{"compound": "mercury telluride", "space_group": "F4̄3m", "method": "SCAN", "bulk modulus B0 [GPa]": 42, "lab value": "bulk modulus 42.3 GPa"}
{"compound": "zircon-type lutetium orthovanadate", "space_group": "I4₁/amd", "method": "revPBE", "remark": "the highest of several in any direction", "longitudinal-optical (LO) phonon frequency at the Brillouin zone center [cm⁻¹]": 916}
{"compound": "CeOs₄P₁₂", "space_group": "Im3̄", "method": "revPBE", "orientation-averaged shear modulus G [GPa]": 118, "polycrystalline elastic modulus E [GPa]": 287, "ν (polycrystalline)": 0.219, "c11 [GPa]": 332, "c12 [GPa]": 89.8, "c13 [GPa]": 89.8}
{"compound": "BaNd₂ZnO₅", "space_group": "I4/mcm", "method": "PBE0", "remark": "4f levels left out", "calculated electronic band gap [eV]": 5.28}
{"compound": "BaFe₂Se₃", "space_group": "Pnma", "method": "AM05", "volume [Å³ per atom]": 22.8, "lab value": "volume 24.50 Å³/atom (5 K, diffraction)"}
{"compound": "rock salt manganese(II) oxide", "method": "vdW-DF3-opt2", "remark": "the mean of the levels into which its lower symmetry splits it", "zone-centre transverse optical phonon frequency [cm⁻¹]": 151, "lab value": "zone-centre TO phonon 270 cm⁻¹ (reflectance)"}
{"compound": "trippkeite copper(II) metaarsenite", "method": "SCAN, Reuss's bound, as under hydrostatic pressure", "bulk modulus B0 [GPa]": 34}
{"compound": "GdFeO3", "space_group": "Pnma", "method": "BLYP", "remark": "without LO-TO splitting", "maximum zone-center phonon frequency (no LO-TO splitting) [cm⁻¹]": 517, "lab value": "highest zone-centre phonon 640.5 cm⁻¹ (powder, 80 K, Raman)"}
{"compound": "rock salt rubidium bromide", "space_group": "Fm3̄m", "method": "PET-OMat, harmonic, on a structure that the potential relaxed and DFT didn't", "remark": "without LO-TO splitting", "maximum zone-center phonon frequency (no LO-TO splitting) [cm⁻¹]": 76, "lab value": "RbBr (Fm-3m): highest zone-centre phonon 88 cm⁻¹ (film, far-infrared transmission)"}
{"compound": "sinoite (disilicon dinitride oxide)", "method": "B3LYP", "lattice parameter a [Å]": 8.915, "unit-cell edge length b [Å]": 5.536, "lattice parameter c [Å]": 4.888, "lab value": "a = 8.891, b = 5.478, c = 4.83 Å (diffraction, on the paper's own axes)"}
{"compound": "potassium sulphate", "space_group": "Pnma", "method": "r2SCAN+rVV10", "remark": "the highest of several in any direction", "longitudinal-optical (LO) phonon frequency at the Brillouin zone center [cm⁻¹]": 1190}
{"compound": "YRh2", "space_group": "Fd-3m", "method": "HSE06+D3", "volume [Å³ per atom]": 16.6, "lab value": "volume 17.29 Å³/atom (diffraction)"}